First-principles data

Compound & Symmetry & System & Theory & Result & expt. \\
\hline
CuHfTiZn & P4mm & - & HISS & N(E) within ~0.2 eV of E$_{F}$ 0.239 states/eV per atom; average Fermi velocity 6.539 10⁵ m/s & - \\
CuAl2-type iron digermanide & - & - & HSE & N(E) within ~0.2 eV of E$_{F}$ 0.249 states/eV per atom; spin polarisation in the vicinity of the Fermi level 31.82 %; highest spin moment of any atom 2.679 μB & ordered moment = 1.2 μB (for Fe) \\
Ta3WCo2 & Fmm2 & - & LDA & N(E) within ~0.2 eV of E$_{F}$ 0.884 states/eV per atom & - \\
rock-salt zirconium mononitride & Fm-3m & ε$_{biax}$ = -2.4% in the (111) plane, all other strains zero & r²SCAN-L & N(E) within ~0.2 eV of E$_{F}$ 0.321 states/eV per atom; average Fermi velocity 10.17 10⁵ m/s; strain energy 27.65 meV atom⁻¹; average in-plane normal stress (+ tensile, − compressive) -15.63 GPa & - \\
Hf$_{2}$N$_{4}$TiZr & P2/m & in the Hf$_{2}$TiNbN$_{4}$ lattice & optB86b-vdW & N(E) within ~0.2 eV of E$_{F}$ 0.353 states/eV per atom & - \\
CuMo$_{4}$ & I4/m & - & r²SCAN & N(E) within ~0.2 eV of E$_{F}$ 0.808 states/eV per atom; directionally averaged bare plasma frequency 4.907 eV; ω$_{p}$ (basal plane) 4.588 eV; ω$_{p}$ ∥ c 5.490 eV; bulk resistivity × MFP, directional mean 9.075 10⁻¹⁶ Ω m²; basal-plane resistivity scaling figure of merit (ρ$_{0λ}$) 10.20 10⁻¹⁶ Ω m² & - \\
As$_{4}$CoNiW$_{2}$ & P-3m1 & in the CoNiW$_{2}$P$_{4}$ lattice & r²SCAN+rVV10 & N(E) within ~0.2 eV of E$_{F}$ 0.282 states/eV per atom & - \\
AsPd$_{2}$SiSr & I4mm & in the SrPd$_{2}$SiP lattice & LDA & N(E) within ~0.2 eV of E$_{F}$ 0.435 states/eV per atom & - \\
ditantalum silicide (Ta$_{2}$Si) & I4/mcm & under uniaxial strain of -1.2% in the [100] direction & OFR2 & N(E) within ~0.2 eV of E$_{F}$ 0.543 states/eV per atom; strain energy 1.823 meV atom⁻¹; axial stress under uniaxial loading (tensile positive) -2.899 GPa & - \\
AgGaSr$_{2}$ & Fm-3m & - & HSE & N(E) within ~0.2 eV of E$_{F}$ 0.652 states/eV per atom; average Fermi velocity 5.372 10⁵ m/s & - \\
Y2Ga & I4/mcm & - & optB86b-vdW & N(E) within ~0.2 eV of E$_{F}$ 1.481 states/eV per atom & - \\
B$_{2}$Co$_{2}$La & I4/mmm & - & LDA & N(E) within ~0.2 eV of E$_{F}$ 0.422 states/eV per atom & - \\
PdNi2Ga & P4/mmm & +0.8% biaxial strain in the (110) plane & r²SCAN & N(E) within ~0.2 eV of E$_{F}$ 0.621 states/eV per atom; average Fermi velocity 3.060 10⁵ m/s; spin polarisation in the vicinity of the Fermi level -65.01 %; highest spin moment of any atom 0.487 μB; strain energy 1.661 meV atom⁻¹; average in-plane normal stress (+ tensile, − compressive) 2.639 GPa & - \\
Al$_{2}$Ge$_{2}$MgSr & P-3m1 & - & PBEsol+SOC & N(E) within ~0.2 eV of E$_{F}$ 0.296 states/eV per atom & - \\
NTaV$_{2}$ & C2/m & - & vdW-DF3-opt1 & N(E) within ~0.2 eV of E$_{F}$ 0.593 states/eV per atom; average Fermi velocity 3.212 10⁵ m/s & - \\
PdTa & P4/nmm & - & SCAN & N(E) within ~0.2 eV of E$_{F}$ 0.493 states/eV per atom; average Fermi velocity 4.984 10⁵ m/s & - \\
Ag$_{2}$Pd$_{2}$Zn & I4/mmm & - & vdW-DF3-opt1 & N(E) within ~0.2 eV of E$_{F}$ 0.243 states/eV per atom & - \\
Ti3Ni2Ag3 & P-62m & - & GGA-PBEsol & N(E) within ~0.2 eV of E$_{F}$ 0.900 states/eV per atom; arithmetic mean of the Voigt and Reuss shear moduli 48.82 GPa; Young's modulus E in the Hill approximation 131.7 GPa; elastic modulus C$_{11}$ 229.8 GPa; elastic modulus C$_{12}$ 110.6 GPa; elastic modulus C$_{13}$ 117.6 GPa & - \\
Ag$_{5}$Fe$_{4}$ & I4/mmm & in the Fe$_{4}$Pt$_{5}$ lattice & GGA-PBEsol & N(E) within ~0.2 eV of E$_{F}$ 0.549 states/eV per atom; spin polarisation in the vicinity of the Fermi level -37.00 %; highest spin moment of any atom 2.462 μB & - \\
KAu2 & Imma & - & HSE & N(E) within ~0.2 eV of E$_{F}$ 0.203 states/eV per atom; arithmetic mean of the Voigt and Reuss shear moduli 13.86 GPa; Young's modulus E in the Hill approximation 37.25 GPa; ν$_{VRH}$ 0.344; polycrystalline longitudinal elastic wave velocity v$_{l}$ 2.521 km/s; polycrystalline transverse sound velocity 1.229 km/s & - \\
Zr2NbCN & C2 & - & r²SCAN & N(E) within ~0.2 eV of E$_{F}$ 0.345 states/eV per atom & - \\
NbTi$_{3}$ & Amm2 & - & HSE & N(E) within ~0.2 eV of E$_{F}$ 1.182 states/eV per atom; average Fermi velocity 3.231 10⁵ m/s & - \\
InIr$_{2}$Sc$_{3}$ & P4/mmm & - & HSE & N(E) within ~0.2 eV of E$_{F}$ 0.190 states/eV per atom & - \\
SSnTe & P6$_{3}$mc & - & r²SCAN+rVV10 & N(E) within ~0.2 eV of E$_{F}$ 0.198 states/eV per atom & - \\